Calculated properties

According to DFT (r2SCAN), As₂In₅NP₂ (R3m, No. 160) has an average volume per atom of 24.7 Å^3/atom.
At the PET-OMat-S (machine-learned potential) level, Co2NiAl (P4/mmm) shows an average volume per atom of 11.4 Å^3/atom.
At the DFT (PBEsol) level, AgCu₂Pd₃ (P3̄m1, No. 164) shows an average volume per atom of 13.9 Å^3/atom.
According to hybrid DFT (HSE06), Sr2Ru4Ge2AsP (Amm2) (+2% biaxial strain in the (100) plane) has an average volume per atom of 19.3 Å^3/atom.
According to DFT (r2SCAN), Mo₃N₄W (P3m1, No. 156) has an average volume per atom of 11.7 Å^3/atom.
At the HSE06+D3(BJ) level, 1T-NbSe₂ shows an average volume per atom of 19.9 Å^3/atom. Measurements on NbSe2 (P-6m2) find a volume of 21.56 Å³/atom (diffraction).
According to DFT (PBEsol), Bi₃Co₄Mn₃Ru₂ (Imm2, No. 44) has an average volume per atom of 14.6 Å^3/atom.
At the DFT (PBEsol) level, AlB3N3As (Cm) shows an average volume per atom of 10.4 Å^3/atom.
At the hybrid DFT (HSE06) level, Au₂SbTe (P6̄m2, No. 187) shows an average volume per atom of 24.2 Å^3/atom.
At the r²SCAN+SOC level, AuLaSnZn₂ (I4mm, No. 107) shows an average volume per atom of 22.0 Å^3/atom.
According to DFT (PBEsol), Au₈TaW (Cmmm, No. 65) has an average volume per atom of 16.8 Å^3/atom.
At the PET-OMAD-S (machine-learned potential) level, Ag₂HfZr₃ (P4mm, No. 99) shows an average volume per atom of 20.4 Å^3/atom.
At the rVV10 level, CaGaGePd (R3m, No. 160) shows an average volume per atom of 21.7 Å^3/atom.
According to DFT (LDA), CuIK₂ (Cmcm, No. 63) has an average volume per atom of 35.4 Å^3/atom.
According to DFT (PBEsol), GeO₆Si₂ (Cm, No. 8) has an average volume per atom of 8.7 Å^3/atom.
At the vdW-DF-cx level, AsCsZn (P6₃/mmc, No. 194) shows an average volume per atom of 29.7 Å^3/atom.